Calculated properties

crystal, space group, theory, atomic volume [A^3/atom], measured
TlAg₃Se₂, C2/m, r²SCAN, 23.9, -
hcp Sr, -, r²SCAN, 57.0, Sr (Fm-3m): volume = 56.32 Å³/atom (diffraction)